DFT results

crystal  space group  case  functional  result  experimental value
(0 0 1)-oriented tetratantalum hafnium pentacarbide surface  I4/m  6.7 Å film  PBEsol  surface energy per unit area 1.82 J m-2  -
(1 1 0)-oriented Hf2Pd2Au surface  Cmcm  9.3 Å film  OFR2  work function Φ 3.76 eV  -
Sr8Ca2B6PN11  P4mm  -  r²SCAN  average DOS within approximately ±0.4 eV of the Fermi level 0.282 states/eV per atom  -
GeBi2Te4  R-3m  Hf substituting for Bi, 1 in 8  HSE06  theoretical widest DOS gap near the Fermi level EF 1.142 eV; theoretical energy of the lowest unoccupied state relative to the highest occupied state 0.000 eV  undoped GeBi2Te4 (R-3m): band gap 0.2 eV